Computed values

PtS in P42/mmc, +1% uniaxial strain along [001], other dimensions held
functional: SevenNet-0 (machine-learned potential)
energy relative to the unstrained cell: 1.565 meV/atom
uniaxial stress, positive in tension: 2.575 GPa

fergusonite NbLaO<sub>4</sub>
functional: DFT-PBE
volume: 14.4 Å³ per atom
observed: volume 13.85 Å³/atom (diffraction)

fluorite-type LaH<sub>2</sub> in Fm-3m, +3% (001) biaxial strain
functional: DFT-r2SCAN
lowest optical phonon at the zone centre (negative if imaginary): 770.0 cm⁻¹
resistivity from phonons at 300 K (in the basal plane): 25.32 μΩ cm
resistivity from phonons at 300 K (along c): 21.36 μΩ cm
electron-phonon coupling constant λ: 0.272
electrons' mean free path at 300 K: 7.505 nm
observed: unstrained LaH2 (Fm-3m): resistivity 30 μΩ cm (295 K)

CsCl-type AlRu, shear strain of +3% between the [110] and [001] directions
functional: PET-OMat-S (machine-learned potential)
energy relative to the unstrained cell: 4.809 meV/atom
shear stress: 3.746 GPa

1T-TiLiS<sub>2</sub>
functional: DFT-PBEsol
resistivity times mean free path, ρλ (in the basal plane): 10.43 10⁻¹⁶ Ω m²
resistivity times mean free path, ρλ (along c): 50.05 10⁻¹⁶ Ω m²

Y<sub>2</sub>C in R-3m, [0001] axis strained by +3%, remaining dimensions unchanged
functional: PET-OMat-S (machine-learned potential)
remark: without LO-TO splitting
highest zone-center phonon frequency: 370 cm⁻¹

NbSiC<sub>2</sub> in P3m1
functional: rev-vdW-DF2
remark: doubtful: the average over energy may be far from the value at the Fermi level itself, and can even change the other way
density of states within about 0.2 eV of the Fermi level: 0.406 states/eV per atom

rock salt CaSe, +1.5% uniaxial deformation along [001]
functional: DFT-PBEsol
Poisson's ratio (Hill average): 0.222
longitudinal speed of sound in a polycrystal: 4.957 km/s
transverse speed of sound in a polycrystal: 2.962 km/s
elastic Debye temperature: 331.5 K

rhombohedral GeTe, under biaxial strain of -3% in the (0001) plane, other dimensions fixed
functional: DFT-r2SCAN
energy relative to the unstrained cell: 19.77 meV/atom
mean in-plane stress, positive in tension: -3.963 GPa

Hf<sub>2</sub>Ge in I4/mcm
functional: SevenNet-l3i5 (machine-learned potential)
volume: 19.4 Å³ per atom

TiSiC<sub>2</sub> in R3m
functional: MACE-MPA-0 (machine-learned potential)
shear modulus (Hill average): 59.35 GPa
Young's modulus (Hill average): 158.3 GPa
elastic constant C11: 285.9 GPa
elastic constant C12: 155.4 GPa
elastic constant C13: 85.40 GPa
elastic constant C33: 230.1 GPa

RuWGe<sub>2</sub> in Fm-3m
functional: PET-MAD-S 1.6 (machine-learned potential)
longitudinal speed of sound in a polycrystal: 4.802 km/s
transverse speed of sound in a polycrystal: 2.345 km/s
elastic Debye temperature: 322.8 K

antifluorite Rb<sub>2</sub>S, [001] axis strained by +2.25%, remaining dimensions unchanged
functional: DFT-PBEsol
remark: doubtful
hole mass (harmonic mean over directions): 2.488 m_e

NiAs-type RhTe
functional: DFT-PBEsol
resistivity at 300 K: 22.3 μΩ cm

LaRbO<sub>2</sub> in R-3m
functional: DFT-PBEsol
lowest optical phonon at the zone centre (negative if imaginary): 61.64 cm⁻¹
mean lattice thermal conductivity at 300 K: 4.488 W/(m K)
lattice thermal conductivity across the c axis at 300 K: 5.603 W/(m K)
lattice thermal conductivity along the c axis at 300 K: 2.256 W/(m K)
mean lattice thermal conductivity at 300 K with a single isotope of each element: 4.508 W/(m K)

WVC2 in P-4m2
functional: DFT-r2SCAN
resistivity times mean free path, ρλ (in the basal plane): 9.399 10⁻¹⁶ Ω m²
resistivity times mean free path, ρλ (along c): 9.471 10⁻¹⁶ Ω m²